Calculated properties

aluminum arsenide was studied in r2SCAN+D3(BJ), where its volume equals 22.6 Å³/atom. Experiment gives it a volume of 22.67 Å³/atom (diffraction).
orthorhombic Ba2Hf2O5S (Pmmm, #47) (at 9 GPa) was studied in PET-OMat-S (machine-learned potential), where its volume equals 15.7 Å³/atom.
Within DFT-PBE, monoclinic ordered Hf0.375Zr0.375Ti0.25O2 (C2, #5) (-1% biaxial strain in the (010) plane) is found to have a volume of 11.1 Å³/atom.
ZrO2 (P42/nmc) was studied in DFT-PBE, where its volume equals 11.5 Å³/atom. Experiment gives ZrO2 (P42/nmc) a volume of 11.16 Å³/atom (diffraction).
tetragonal NaCuSe (P4/nmm, #129) (-2.4% uniaxial strain along [110]) was studied in PET-MAD-S 1.6 (machine-learned potential), where its volume equals 18.4 Å³/atom. In experiments on unstrained NaCuSe (P4/nmm), the volume is 19.11 Å³/atom (diffraction).
Within DFT-PBEsol, rhombohedral SnPb4CGe4 (R3m, #160) is found to have a volume of 28.3 Å³/atom.
hexagonal ordered InGa0.5Al0.5O3 (P-6m2, #187) was studied in DFT-PBEsol, where its volume equals 11.3 Å³/atom.
orthorhombic PbNi2O3 (Cmmm, #65) was studied in DFT-r2SCAN, where its volume equals 13.5 Å³/atom.
Within MACE-MPA-0 (machine-learned potential), trigonal lithium aluminate (P3m1, #156) is found to have a volume of 10.3 Å³/atom. Measurements on LiAlO2 (P41212) find a volume of 10.43 Å³/atom (345 K, diffraction).
Within PET-OMat-S (machine-learned potential), AlGaAs2 (Pmn21) is found to have a volume of 23.7 Å³/atom.
Within DFT-PBE, Ti3MoSi3Ge (Pm) (-1.5% biaxial strain in the (001) plane) is found to have a volume of 14.8 Å³/atom.
Within DFT-PBEsol, rhombohedral ordered Mg0.4Cd0.6Te (R3m, #160) (-2% uniaxial strain along [0001]) is found to have a volume of 33.6 Å³/atom.
Within DFT-PBEsol, rhombohedral Ti7C3N4 (R3m, #160) (+1.5% biaxial strain in the (11-20) plane) is found to have a volume of 9.8 Å³/atom.
monoclinic ordered Hf0.5Ti0.5O2 (Pc, #7) (-1.6% biaxial strain in the (001) plane) was studied in PET-OMat-S (machine-learned potential), where its volume equals 10.8 Å³/atom.
trigonal ordered MoSe1.5Te0.5 (P3m1, #156) (-1.2% biaxial strain in the (0001) plane) was studied in SevenNet-0+D3(BJ) (machine-learned potential), where its volume equals 20.9 Å³/atom.
Pb2SrHfO6 (Fm-3m) was studied in SevenNet-l3i5 (machine-learned potential), where its volume equals 17.1 Å³/atom.
Within DFT-r2SCAN, tetragonal WIrO6 (P4/mmm, #123) is found to have a volume of 13.5 Å³/atom.
SiBr4 (P21/c) was studied in PET-MAD-S 1.6+D3(BJ) (machine-learned potential), where its volume equals 33.2 Å³/atom. As measured, it has a volume of 33.91 Å³/atom (147 K, diffraction).
Within DFT-PBEsol, rhombohedral RuNiGe4 (R-3m, #166) is found to have a volume of 15.9 Å³/atom.
tetragonal ordered Hf0.5Zr0.5SiO4 (I-4m2, #119) (+2.4% uniaxial strain along [100]) was studied in DFT-PBEsol, where its volume equals 11.0 Å³/atom.
monoclinic Ti3N2O3 (Cm, #8) was studied in PET-OMAD-S (machine-learned potential), where its volume equals 11.2 Å³/atom.
Within DFT-PBEsol, cubic ordered W3Ga0.5Al0.5 (Pm-3, #200) (-1.2% uniaxial strain along [110]) is found to have a volume of 15.1 Å³/atom.
Within DFT-PBE, tetragonal Ba2PbSnO6 (P4/mmm, #123) is found to have a volume of 15.5 Å³/atom.
orthorhombic Ge2SnS2Te (Imm2, #44) was studied in PET-OMat-S (machine-learned potential), where its volume equals 25.1 Å³/atom.
Within PET-OMat-S (machine-learned potential), Ge7Si (Cmm2) (+2% biaxial strain in the (001) plane) is found to have a volume of 24.2 Å³/atom.
orthorhombic potassium arsenite (Pbcm, #57) was studied in DFT-PBEsol, where its volume equals 17.9 Å³/atom. In the lab, KAsO2 (Pbcm) shows a volume of 18.03 Å³/atom (diffraction).
Within DFT-r2SCAN, orthorhombic Cd2ZnTe3 (Imm2, #44) is found to have a volume of 32.9 Å³/atom.
monoclinic ordered ZnS0.75Se0.25 (Pm, #6) was studied in PET-OMat-S (machine-learned potential), where its volume equals 21.0 Å³/atom.
GaB2As3 (Imm2) (+0.5% biaxial strain in the (001) plane) was studied in DFT-PBE, where its volume equals 16.9 Å³/atom.
rhombohedral ScB5N6 (R32, #155) (at 0.5 GPa) was studied in PET-MAD-S 1.6+D3(BJ) (machine-learned potential), where its volume equals 9.5 Å³/atom.
Within DFT-r2SCAN, rhombohedral CuAlSSe (R3m, #160) is found to have a volume of 20.2 Å³/atom.
monoclinic RuCo3N (C2, #5) was studied in PET-OMat-S (machine-learned potential), where its volume equals 11.0 Å³/atom.